Computed values

* YPaO4 [I41/amd], (001) plane strained biaxially by +4.5%, remaining dimensions unchanged: PBEsol (remark: without LO-TO splitting) top zone-centre optical mode 603 cm⁻¹
* TiSi3C4 [P3m1]: SevenNet-0 (machine-learned potential) (remark: without LO-TO splitting) top zone-centre optical mode 835 cm⁻¹
* GeSi7 [P-43m], ε_biax = -3.6% in the (001) plane: GFN1-xTB (tight binding) (remark: without LO-TO splitting) top zone-centre optical mode 472 cm⁻¹
* Cu2InGaO4 [P-3m1]: r²SCAN+D3(BJ) (remark: without LO-TO splitting) top zone-centre optical mode 749 cm⁻¹
* gallium(II) sulfide (GaS) [R3m]: PET-MAD-S 1.6+D3(BJ) (machine-learned potential) (remark: without LO-TO splitting) top zone-centre optical mode 365 cm⁻¹ [measured: GaS (3-layer polytype, R3m): highest zone-centre phonon = 358.7 cm⁻¹ (nanostructure, Raman)]
* GeSi3 [C2], (001) plane strained biaxially by -4.5%, remaining dimensions unchanged: GFN1-xTB (tight binding) (remark: without LO-TO splitting) top zone-centre optical mode 554 cm⁻¹ [measured: Si0.75Ge0.25 (diamond-type random alloy, Fd-3m): highest zone-centre phonon = 502 cm⁻¹ (film, 300 K, Raman scattering)]
* Y3In2N5 [R-3m]: PET-OMat-S (machine-learned potential) (remark: without LO-TO splitting) top zone-centre optical mode 558 cm⁻¹
* Cu2In2S3Se [C2], -0.5% uniaxial strain along [010]: PBEsol (remark: without LO-TO splitting) top zone-centre optical mode 312 cm⁻¹
* MgZnTe2 [P3m1]: PBE (remark: without LO-TO splitting) top zone-centre optical mode 250 cm⁻¹
* Ni2PtPd [I4/mmm]: PET-OMat-S (machine-learned potential) (remark: without LO-TO splitting) top zone-centre optical mode 238 cm⁻¹
* Mo2Te3S, two-dimensional structure: r²SCAN (remark: without LO-TO splitting) top zone-centre optical mode 375 cm⁻¹
* lead zirconate (PbZrO3) [P4mm], (001) plane strained biaxially by -2.25%, remaining dimensions unchanged: PBE (remark: without LO-TO splitting) top zone-centre optical mode 578 cm⁻¹
* AgGaO2 [Cmmm]: SevenNet-l3i5 (machine-learned potential) (remark: without LO-TO splitting) top zone-centre optical mode 612 cm⁻¹ [measured: AgGaO2 (3-layer polytype, R-3m): highest zone-centre phonon = 674 cm⁻¹ (powder, Raman)]
* MgHgZn2O4 [P3m1]: PBEsol (remark: without LO-TO splitting) top zone-centre optical mode 608 cm⁻¹
* Mg2CdZnO4 [P4mm]: PW91 (remark: without LO-TO splitting) top zone-centre optical mode 555 cm⁻¹
* CoTiAl2 [R3m]: EAM (force field) (remark: doubtful: it relaxed to a cell whose proportions differ from the given one's by over 8%; without LO-TO splitting) top zone-centre optical mode 306 cm⁻¹
* silver(II) oxide (AgO) [P42/mmc], ε_biax = -0.8% in the (001) plane: r²SCAN (remark: without LO-TO splitting) top zone-centre optical mode 472 cm⁻¹
* CuIr [P4/mmm]: PBEsol (remark: without LO-TO splitting) top zone-centre optical mode 254 cm⁻¹
* Al4Te2SeS [P3m1]: MACE-MPA-0+D3(BJ) (machine-learned potential) (remark: without LO-TO splitting) top zone-centre optical mode 400 cm⁻¹
* Pb2ZrTiO6 [I4mm], +2.4% uniaxial strain along [001], other dimensions held: PBEsol (remark: without LO-TO splitting) top zone-centre optical mode 784 cm⁻¹
* WMoS4 [P-6m2]: GFN1-xTB (tight binding) (remark: doubtful: it relaxed to a cell whose proportions differ from the given one's by over 8%; without LO-TO splitting) top zone-centre optical mode 445 cm⁻¹
* CrPbO4 [Cmmm]: MACE-MPA-0 (machine-learned potential) (remark: without LO-TO splitting) top zone-centre optical mode 618 cm⁻¹ [measured: CrPbO4 (P21/c): highest zone-centre phonon = 879 cm⁻¹ (295 K, Raman scattering)]
* Ba2PbSnO6 [P4/mmm]: MACE-MPA-0 (machine-learned potential) (remark: without LO-TO splitting) top zone-centre optical mode 608 cm⁻¹
* MoFe2Al [Fm-3m]: EAM (force field) (remark: without LO-TO splitting) top zone-centre optical mode 277 cm⁻¹